{"formula": "Bi4Po3", "sg": "R-3m", "xc": "hybrid DFT (HSE06)", "theoretical band gap [eV]": 0.0}
{"formula": "orthorhombic SrMg2Ag", "sg": "Cmcm", "xc": "r2SCAN, from the optical spectrum", "plasma frequency of the Drude term [eV]": 4.57}
{"formula": "hexagonal CsTaTe3", "sg": "P63/mmc", "case": "wavelength: 633, thickness: 10", "xc": "DFT (r2SCAN)", "chroma": 13, "solar absorptance of a flat surface [%]": 66, "T_vis (daylight, 10 nm thick film) [%]": 61, "energy width of the hyperbolic regime [eV]": 0.00, "polarization contrast in reflectance at 633 nm [points]": 36}
{"formula": "rhombohedral ThNCl", "sg": "R-3m", "xc": "hybrid DFT (HSE06)", "magnetic moment [μ_B/atom]": 0.0}
{"formula": "tetragonal AlPS4", "sg": "P-42c", "xc": "r2SCAN+D4", "crystallographic density D_x [g cm⁻³]": 2.12, "formation energy ΔE_cp relative to the most competing phases [meV atom⁻¹]": -19}
{"formula": "monoclinic Cs3GaS3", "sg": "C2/m", "case": "temperature: 300", "xc": "DFT (r2SCAN)", "r2SCAN-BTE phonon thermal conductivity at 300 K, maximised over all directions [W/m-K]": 0.68, "smallest principal value of the lattice thermal conductivity tensor at 300 K from the Boltzmann transport equation with r²SCAN [W/m-K]": 0.44, "ratio of κ_L in the most conductive direction to that in the least conductive at 300 K (Boltzmann transport, r²SCAN)": 1.54, "κ_L (avg., isotopically pure, 300 K, r2SCAN-BTE) [W/m-K]": 0.57, "mean relative phonon linewidth at 300 K (r2SCAN) [%]": 5.9, "relative coherence contribution to the lattice thermal conductivity at 300 K (r2SCAN) [%]": 19}
{"formula": "LiSr2Rh", "sg": "Fm-3m", "case": "wavelength: 633, thickness: 10", "xc": "DFT (PBEsol)", "633 nm reflectivity [%]": 56, "quasi-static Q_LSPR (−ε_1/ε_2) at 633 nm": 0.36, "CIELAB L*": 79, "redness (a*)": 3, "b* color value (+ yellow, − blue)": -1, "chroma": 3}
{"formula": "B19 AuCd", "sg": "Pmma", "xc": "r2SCAN+rVV10", "volume [Å3/atom]": 18, "lab value": "volume = 18.27 Å³/atom (diffraction)"}
{"formula": "trigonal Na3AlF6", "sg": "P-31c", "case": "spin-paired calculation", "xc": "r2SCAN+rVV10", "crystallographic density D_x [g cm⁻³]": 2.77, "cohesive energy (E_coh) [eV atom⁻¹]": 4.66, "lab value": "Na3AlF6 (cryolite, P21/c): density = 3 g/cm³ (specific gravity, rounded)"}
{"formula": "hexagonal La3MgAlS7", "sg": "P63", "xc": "DFT (r2SCAN)", "crystallographic density D_x [g cm⁻³]": 4.13, "formation energy ΔE_cp relative to the most competing phases [meV atom⁻¹]": -15, "cohesive energy (E_coh) [eV atom⁻¹]": 5.30}
{"formula": "monoclinic ThCI", "sg": "C2/m", "xc": "r2SCAN+rVV10", "crystallographic density D_x [g cm⁻³]": 7.69, "cohesive energy (E_coh) [eV atom⁻¹]": 6.20, "DOS at E_F [per eV per atom]": 0.27}
{"formula": "hexagonal CsNbS3", "sg": "P63mc", "xc": "r2SCAN+rVV10", "crystallographic density D_x [g cm⁻³]": 3.87, "formation energy ΔE_cp relative to the most competing phases [meV atom⁻¹]": 21, "cohesive energy (E_coh) [eV atom⁻¹]": 4.67}
{"formula": "tetragonal Th3Ir", "sg": "I-42m", "xc": "r2SCAN, from the Fermi surface", "average plasma frequency ω_p [eV]": 2.43}
{"formula": "Ac2BiPo", "sg": "P4/mmm", "xc": "linear response in PBEsol", "electron-phonon interaction constant λ": 0.28}
{"formula": "rhombohedral CuNiCr2O6", "sg": "R3", "xc": "r2SCAN+U", "crystallographic density D_x [g cm⁻³]": 5.62, "formation energy ΔE_cp relative to the most competing phases [meV atom⁻¹]": 37}
{"formula": "orthorhombic LuTiNbO6", "sg": "Imm2", "xc": "hybrid DFT (HSE06)", "remark": "without LO-TO splitting", "highest phonon wavenumber at q = 0 (without LO–TO splitting) [cm^-1]": 708}